Calculated properties

| Compound | Symmetry | Method | B_0 [GPa] | measured |
|---|---|---|---|---|
| tetragonal InYOSe2 | P4/nmm | PBEsol | 77 | - |
| trigonal PbCdSnTe3 (lead cadmium tin telluride) | P3m1 | PET-OMAD-S (machine-learned potential) | 44 | - |
| rhombohedral Ga4PAs2Sb | R3m | PET-OMat-S (machine-learned potential) | 56 | - |
| CsHgInCl6 | P312 | LDA | 20 | - |
| trigonal CsScCdBr6 (cesium scandium cadmium bromide) | P312 | PBEsol | 14 | - |
| tetragonal ScIrSi3 (scandium iridium silicide) | I4mm | HSE06 | 145 | - |
| InAl2Bi3 | Imm2 | PBEsol | 40 | - |
| trigonal SnGe4C | P3m1 | PBEsol | 70 | - |
| Sc3InYN5 | Imm2 | PBE0 | 200 | - |
| rhombohedral MgSrF2 (magnesium strontium fluoride) | R-3m | PET-MAD-S 1.6 (machine-learned potential) | 45 | - |
| cubic Cs2AuI (cesium gold iodide) | Fm-3m | PBEsol | 13 | - |
| rhombohedral Li2HfBr6 (lithium hafnium bromide) | R-3 | PBEsol | 9 | - |
| tetragonal V4Ir6AlIn intermetallic | I4/mmm | PBEsol | 266 | - |
| trigonal Mg6Cu2Pd intermetallic | P-3m1 | PBEsol | 61 | - |
| tetragonal Fe4Ag5 intermetallic | I4/mmm | EAM (force field) | 124 | - |
| CdHg4Se2Te3 | R3m | MACE-MPA-0 (machine-learned potential) | 37 | - |
| trigonal BeCdSSe | P3m1 | PBEsol | 65 | - |
| orthorhombic La2Cu2Al5Ga intermetallic | Amm2 | HSE06 | 84 | - |
| YIrInGa4 | P4/mmm | PBEsol | 100 | - |
| hexagonal TiRuPt intermetallic | P6_3/mmc | PET-OMAD-S (machine-learned potential) | 230 | - |
| orthorhombic Nb3Ru6InGa2 intermetallic | Immm | PBEsol | 247 | - |
| tetragonal ZrGeO4 | I4_1/amd | PET-MAD-S 1.6 (machine-learned potential) | 207 | ZrGeO4 (I41/a): bulk modulus = 238 GPa (high-pressure angle-dispersive powder X-ray diffraction) |
| monoclinic MnFe2Co3 intermetallic | P2/m | PET-OMat-S (machine-learned potential) | 174 | - |
| tetragonal YScAg2 intermetallic | P4/mmm | PET-MAD-S 1.6 (machine-learned potential) | 70 | - |
| monoclinic PtAs2 (platinum arsenide) | C2/c | PBEsol | 104 | PtAs2 (cubic pyrite, Pa-3): bulk modulus = 224 GPa (powder, synchrotron X-ray diffraction in diamond anvil cell) |
| tetragonal Zn5In2S8 (zinc indium sulfide) | I-4m2 | PBEsol | 58 | - |
| orthorhombic Fe3CuNi2Ge2 (iron copper nickel germanide) | Fmmm | PBEsol | 197 | - |
| Ba3SrCa2F6 | C2/m | SG4 | 38 | - |
| rhombohedral KYTe2 (potassium yttrium telluride) | R-3m | PBEsol | 30 | - |
| tetragonal SnCu2GeP4 | I-4 | PBEsol | 88 | - |
| rhombohedral YGaSe2 (yttrium gallium selenide) | R-3m | WC | 45 | - |
| Ca2Zn3CdSe4Te2 | P1 | MACE-MPA-0+D3(BJ) (machine-learned potential) | 42 | - |